First-principles data

crystal, space group, method, E_form [eV/atom], lab value
Na2WO4, Fd-3m, PBE0, -2.2, "formation enthalpy -1545 kJ/mol, or -2.287 eV/atom (reaction calorimetry)"
Rb2LiScF6, Fm-3m, r2SCAN, -3.6, -
Tl₃InBrCl₃, "R3m, No. 160", r2SCAN+rVV10, -1.1, -
Li₂Ga₃, "P4/mbm, No. 127", PBEsol, -0.2, -
PtSeS, "P3m1, No. 156", r2SCAN, -0.4, -
W₂Si, "I4/mcm, No. 140", r2SCAN, -0.1, -
half-Heusler MgPtSn, -, PBEsol, -0.7, -
GaB₂P₃O₁₂, "I4̄, No. 82", r2SCAN, -2.4, -